DFT results

Cd2Zn2S3Se (R3m) / HSE06 / cell length a: 4.041 Å / c-axis lattice parameter: 39.87 Å / density ρ: 4.689 g cm⁻³ / mean nearest-neighbour (NN) spacing: 2.446 Å
phi-AgIn2 (I4/mcm), +0.75% uniaxial strain along [001] / HISS / density of states within about 0.2 eV of the Fermi energy: 0.316 states/eV per atom
tetragonal In$_{2}$ZnCuY (#107) / PBEsol / V/N: 20 Å³/atom
cubic ordered SrHf$_{0.5}$Ti$_{0.5}$O$_{3}$ (#225), at 10 GPa / TASK (remark: doubtful) / directionally averaged hole effective mass (harmonic mean): 1.196 m_0
rhombohedral TiSHCl (#160), +1.6% biaxial strain parallel to (0001) / CHGNet 0.3.0+D3(BJ) (machine-learned potential) / V/N: 15 Å³/atom
cubic In$_{3}$Mg (#221) / MVS / computed energy band gap: 0.0 eV
tetragonal Ir$_{2}$SrP$_{2}$ (#139) / optB86b-vdW / V/N: 19 Å³/atom
orthorhombic NiPt (#59) / r2SCAN / magnetic moment: 0.6 Bohr magnetons per atom [experimental value: Ni0.5Pt0.5 (alloy, Fm-3m): saturation moment per atom 0.22 μB (average moment per atom)]
tetragonal AuLa$_{3}$N$_{3}$ (#123), uniaxial [100] strain of +2.25% / HSE06 / V/N: 18 Å³/atom
tetragonal Pt$_{5}$Co$_{3}$ (#123) / PBEsol / V/N: 13 Å³/atom
rhombohedral ordered LaAl$_{0.5}$In$_{0.5}$O$_{3}$ (#148) / r2SCAN / median of the energy distribution of optical transitions: 8.974 eV
FeCoC (P2/m), spins 90° spiral / PBEsol / magnetic moment: 0.0 Bohr magnetons per atom